Simulation summary

CaGdBi (space group P6$_{3}$/mmc, no. 194) / PBE / theoretical E$_{gap}$: 0.00 eV
Cr2NCl3 (space group P21/m) / r2SCAN+U / formation enthalpy: -0.93 eV per atom
VGa (space group P4/mmm, no. 123) / r2SCAN / volume: 14.4 Å^3/atom
Al2Pd2U (space group P4/nmm) / r2SCAN / volume: 18.8 Å^3/atom
Na$_{2}$Cu$_{2}$ZnTe$_{3}$ (space group P6$_{3}$mc, no. 186) / r2SCAN / bulk modulus: 38 GPa
Li2CdSb (space group Fm-3m) / r2SCAN / volume: 19.4 Å^3/atom
MnMoTeBr$_{3}$ (space group Pm, no. 6) / r2SCAN+U+rVV10 / theoretical E$_{g}$ (direct): 2.11 eV
phosphorus tetroxide (space group C2/c, no. 15) / HSE06+D3 / formation enthalpy: -1.87 eV per atom
nickel monoboride (space group Fm$\bar{3}$m, no. 225) / PBE / formation enthalpy: 0.30 eV per atom [observed: NiB (Cmcm): formation enthalpy -46 kJ/mol, or -0.2384 eV/atom (quoted from thermochemical reference data)]
Zn(OCN)2 (space group C2/m) / rev-vdW-DF2 / ρ$_{calc}$: 2.86 g/cm^3
strontium manganate(VI) (space group Pnma, no. 62) / r2SCAN / volume: 14.9 Å^3/atom
Sr$_{3}$H$_{2}$Br$_{4}$ (space group P2$_{1}$/m, no. 11), spin polarization neglected / PBE / volume: 27.4 Å^3/atom
Ba2AuP (space group P63/mmc) / r2SCAN / total magnetic moment per atom: 0.00 μB/atom
Ta$_{5}$ReB$_{4}$ (space group P4/m, no. 83) / PBE / volume: 12.4 Å^3/atom
Pd$_{3}$BrCl$_{5}$ (space group P$\bar{1}$, no. 2) / r2SCAN+rVV10 / ρ$_{calc}$: 4.55 g/cm^3 / decomposition energy ΔE$_{d}$ (compound minus competing phases): 40 meV per atom / atomisation energy per atom: 3.00 eV per atom
Ruddlesden-Popper Sr$_{3}$Fe$_{2}$O$_{6}$ / r2SCAN / maximum atomic magnetic moment μ$_{max}$: 3.57 Bohr magnetons / μ$_{0M}$: 0.00 T / energy advantage of parallel spin alignment over the best alternative arrangement: -265 meV per magnetic atom
Re$_{2}$B (space group I4/mcm, no. 140) / r2SCAN / elastic shear modulus: 138 GPa / Young's modulus: 371 GPa
Ra$_{2}$NiPoO$_{6}$ (space group R$\bar{3}$m, no. 166) / r2SCAN+U / ρ$_{calc}$: 8.78 g/cm^3 / decomposition energy ΔE$_{d}$ (compound minus competing phases): -3 meV per atom
Li$_{2}$AgVS$_{4}$ (space group P$\bar{4}$2m, no. 111) / GW (G0W0@r2SCAN) / theoretical E$_{gap}$: 2.99 eV
orpiment (arsenic trisulfide) (space group P2$_{1}$/c, no. 14) / r2SCAN+rVV10 / formation enthalpy: -0.17 eV per atom [observed: formation enthalpy -85.8 kJ/mol (α, orpiment, 298.15 K)]
Fr$_{3}$NiCl$_{5}$ (space group C2/m, no. 12) / r2SCAN+U / formation enthalpy: -1.79 eV per atom
Mn$_{6}$GeSbO$_{12}$ (space group R3, no. 146) / r2SCAN / volume: 10.8 Å^3/atom
PbBi$_{4}$Te$_{7}$ (space group P$\bar{3}$m1, no. 164) / r2SCAN+rVV10 / volume: 34.8 Å^3/atom
NpRh$_{2}$Sb$_{2}$ (space group I4/mmm, no. 139) / PBE / maximum atomic magnetic moment μ$_{max}$: 3.98 Bohr magnetons / μ$_{0M}$: 0.00 T / unsigned degree of spin polarisation at E$_{F}$: 0.0 % / energy advantage of parallel spin alignment over the best alternative arrangement: -41 meV per magnetic atom